At the rev-vdW-DF2 level, Sn3SiS4Se4 (P2/m) (+1.5% biaxial strain in the (100) plane, other dimensions held) shows a harmonic average of the effective mass of holes over crystal directions of 0.854 m_0, an elastic strain energy of 4.651 meV atom⁻¹ and a mean in-plane stress σ∥ (positive = tensile) of 2.101 GPa.

According to mBEEF, SnO (Cmce) (at 4 GPa) has a harmonic average of the effective mass of holes over crystal directions of 0.772 m_0.

According to vdW-DF-cx, Rb₂ScSbSe₄ (P2/m) (remark: doubtful) has a harmonic average of the effective mass of holes over crystal directions of 0.482 m_0.

According to DFT (LDA), Ag₂InF₅ (Cmcm) (remark: doubtful) has a harmonic average of the effective mass of holes over crystal directions of 3.382 m_0.

At the r²SCAN+D4 level, C₄H₆N₂Te₃ (P2₁/c) shows a harmonic average of the effective mass of holes over crystal directions of 1.565 m_0.

At the HSE06+D3 level, C₇H₆ClN₃O₄S₂ (P1) (under biaxial strain of +1% in the (001) plane) (remark: doubtful) shows a harmonic average of the effective mass of holes over crystal directions of 5.344 m_0.

At the DFT (r2SCAN) level, BaSBr (Immm) (remark: doubtful) shows a harmonic average of the effective mass of holes over crystal directions of 3.415 m_0.

According to DFT (PBEsol), LaCN₂Cl (P2₁/m) (under biaxial strain of -2.4% in the (001) plane) (remark: doubtful) has a harmonic average of the effective mass of holes over crystal directions of 0.881 m_0.

According to DFT (r2SCAN), LuZnPO (R-3m) has a harmonic average of the effective mass of holes over crystal directions of 0.362 m_0.

At the HSE06+D3 level, silicon(IV) fluoride (C2/c) (under biaxial strain of -1% in the (001) plane) (remark: doubtful) shows a harmonic average of the effective mass of holes over crystal directions of 7.250 m_0.

According to DFT (r2SCAN), Hf₂ZrSiS₈ (P-42m) (remark: doubtful) has a harmonic average of the effective mass of holes over crystal directions of 1.264 m_0.

At the r²SCAN+D3(BJ) level, As₂S₂Se (R-3m) (under biaxial strain of +1.5% in the (0001) plane) shows a harmonic average of the effective mass of holes over crystal directions of 0.475 m_0, an elastic strain energy of 4.131 meV atom⁻¹ and a mean in-plane stress σ∥ (positive = tensile) of 2.086 GPa.

At the DFT (r2SCAN) level, tetragonal zircon BiVO4 (I41/amd) shows a harmonic average of the effective mass of holes over crystal directions of 0.770 m_0.

According to SCAN, LiScNiSi (F-43m) has a harmonic average of the effective mass of holes over crystal directions of 0.385 m_0.

At the rev-vdW-DF2 level, carbon dioxide-III (Cmce) (pressurized to 2 GPa) shows a harmonic average of the effective mass of holes over crystal directions of 2.419 m_0.

According to hybrid DFT (HSE06), In3Y4BN8 (P3m1) (at 10 GPa) (remark: doubtful) has a harmonic average of the effective mass of holes over crystal directions of 4.797 m_0.

At the EV93 level, Sr3Sc2O6 (I4/mmm) shows a harmonic average of the effective mass of holes over crystal directions of 1.365 m_0.

According to DFT (LDA), 3R-copper(I) aluminate (under uniaxial strain of -1% in the [0001] direction) (remark: doubtful) has a harmonic average of the effective mass of holes over crystal directions of 2.532 m_0. In the lab, unstrained CuAlO2 (delafossite 3R, R-3m) shows a hole mass of 0.9 m_e (single crystal, in the basal plane, 300 K, ARPES).

According to DFT (r2SCAN), BaMgAg2Ta2O8 (P-3) (remark: doubtful) has a harmonic average of the effective mass of holes over crystal directions of 3.617 m_0.

According to DFT (r2SCAN), CsKNa₂Te₂ (I-4m2) has a harmonic average of the effective mass of holes over crystal directions of 1.077 m_0 and a ΔE relative to the P4mm configuration of -4.511 meV atom⁻¹.

According to DFT (r2SCAN), KAg2AsO4 (I222) has a harmonic average of the effective mass of holes over crystal directions of 1.087 m_0, a Hill shear modulus of 21.16 GPa, an isotropic Young's modulus in the Voigt–Reuss–Hill (VRH) scheme of 57.17 GPa, a Hill-averaged Poisson ratio of 0.351 and an aggregate compressional wave velocity VP of 4.163 km s⁻¹.

At the TASK level, Ag₂InGaO₄ (P-3m1) (remark: doubtful) shows a harmonic average of the effective mass of holes over crystal directions of 1.246 m_0.

At the TASK level, pyrite platinum dinitride (under biaxial strain of +0.8% in the (001) plane) (remark: doubtful) shows a harmonic average of the effective mass of holes over crystal directions of 0.234 m_0.

According to TASK, C2H8N2 (P21/c) (at 3 GPa) (remark: doubtful) has a harmonic average of the effective mass of holes over crystal directions of 1.093 m_0.

At the DFT (r2SCAN) level, Ca₂Ga₂O₅ (Ima2) (under biaxial strain of -1% in the (001) plane) (remark: doubtful) shows a harmonic average of the effective mass of holes over crystal directions of 0.999 m_0.

According to DFT (PBEsol), AgPbI₃ (Cmcm) has a harmonic average of the effective mass of holes over crystal directions of 0.521 m_0.

At the DFT (PBEsol) level, Ba₂Cu₂Cd₂Te₅ (P1) (pressurized to 1.5 GPa) shows a harmonic average of the effective mass of holes over crystal directions of 0.359 m_0.

At the DFT (LDA) level, MgPbZn₂Se₄ (I-42m) shows a harmonic average of the effective mass of holes over crystal directions of 0.739 m_0.

At the DFT (r2SCAN) level, Na₂AlH₅ (P4/mmm) (under biaxial strain of +2.4% in the (110) plane) shows a harmonic average of the effective mass of holes over crystal directions of 0.946 m_0, a median optical transition energy of 7.538 eV, an elastic strain energy of 2.173 meV atom⁻¹ and a mean in-plane stress σ∥ (positive = tensile) of 1.222 GPa.

According to r²SCAN+D3(BJ), C₁₀H₆Te₂ (P-1) has a harmonic average of the effective mass of holes over crystal directions of 1.768 m_0.

At the DFT (r2SCAN) level, BaPb₃O₄ (Cmmm) (remark: doubtful) shows a harmonic average of the effective mass of holes over crystal directions of 0.170 m_0.

At the DFT (LDA) level, CBr₃F₃Ge (C2/m) shows a harmonic average of the effective mass of holes over crystal directions of 1.563 m_0.